At the GFN1-xTB (tight binding) level, InGaAlP3 in Imm2 (+3% biaxial strain in the (001) plane) shows a volume per atom of 23.7 Å³/atom.
At the PBE+D3(BJ) level, InGaSe2 in R3m (+1% biaxial strain in the (0001) plane) shows a volume per atom of 27.1 Å³/atom.
According to PET-OMat-S (machine-learned potential), In<sub>4</sub>Sb<sub>3</sub>N in P-43m has a volume per atom of 30.3 Å³/atom.
According to PBE+U, Eu<sub>2</sub>SrCo<sub>6</sub>P<sub>6</sub> in Immm has a volume per atom of 16.4 Å³/atom.
According to PBE+U, Pt<sub>3</sub>NiO<sub>4</sub> in R-3 has a volume per atom of 11.8 Å³/atom.
According to PBE, CsCl-type CsI in Pm-3m (-1.2% (110) biaxial strain) has a volume per atom of 50.2 Å³/atom. In the lab, unstrained CsI (Pm-3m) shows a volume of 47.62 Å³/atom (diffraction).
According to LAK, Ru<sub>3</sub>IrO<sub>8</sub> in Cmmm (-2% (010) biaxial strain) has a volume per atom of 10.6 Å³/atom.
According to PBEsol, L12 NbRh<sub>3</sub> has a volume per atom of 14.2 Å³/atom. In the lab, it shows a volume of 14.43 Å³/atom (diffraction).
At the rigid-ion Morse (force field) level, BaCaTi<sub>2</sub>O<sub>6</sub> in P4mm (remark: doubtful: it relaxed to a cell whose proportions differ from the given one's by over 8%) shows a volume per atom of 12.1 Å³/atom.
According to PET-OMat-S (machine-learned potential), Fe<sub>5</sub>Co<sub>2</sub> in Fmmm (+2.4% (001) biaxial strain) has a volume per atom of 11.8 Å³/atom.
According to TPSS, NiCu<sub>2</sub> in Fm-3m has a volume per atom of 13.2 Å³/atom.
According to PBE, SnSi<sub>2</sub> in Fm-3m has a volume per atom of 23.5 Å³/atom.
According to PBE, LiBaLaTeO6 in F-43m has a volume per atom of 13.1 Å³/atom.
At the PBE level, MgCdTe<sub>2</sub> in I-42d shows a volume per atom of 35.3 Å³/atom.
According to PBE, NaGaSi<sub>2</sub>O<sub>6</sub> in C2/c has a volume per atom of 10.9 Å³/atom. In the lab, it shows a volume of 10.40 Å³/atom (145 K, diffraction).
At the PBE level, tetrataenite (FeNi) shows a volume per atom of 11.3 Å³/atom. Experimentally, it has a volume of 11.49 Å³/atom (diffraction).
At the PBE+U level, BaTm<sub>2</sub>MnO<sub>5</sub> in I4/mcm shows a volume per atom of 13.8 Å³/atom.
According to MACE-MPA-0 (machine-learned potential), Ta<sub>3</sub>Mo<sub>2</sub>C<sub>5</sub> in Immm (+2% (100) biaxial strain) has a volume per atom of 11.2 Å³/atom.
At the SevenNet-0 (machine-learned potential) level, CoNi3Si8 in Pm-3m (+0.5% biaxial strain in the (001) plane) shows a volume per atom of 13.3 Å³/atom.
At the LDA level, TiOCl in Pmmn (+1.5% (001) biaxial strain) shows a volume per atom of 15.4 Å³/atom. As measured, unstrained TiOCl (Pmmn) has a volume of 17.06 Å³/atom (diffraction).
According to Stillinger-Weber (force field), Zn<sub>5</sub>S<sub>4</sub>Se in I-4m2 (-2.4% (001) biaxial strain) has a volume per atom of 20.1 Å³/atom.
According to PBE, TmMo<sub>2</sub>Fe<sub>10</sub> in Immm has a volume per atom of 13.1 Å³/atom.
According to PBE+U, Li<sub>2</sub>CoFeF<sub>7</sub> in Imma has a volume per atom of 12.2 Å³/atom.
At the MACE-MPA-0 (machine-learned potential) level, Sn<sub>6</sub>As<sub>3</sub>I<sub>2</sub>Cl in C2/m shows a volume per atom of 30.4 Å³/atom.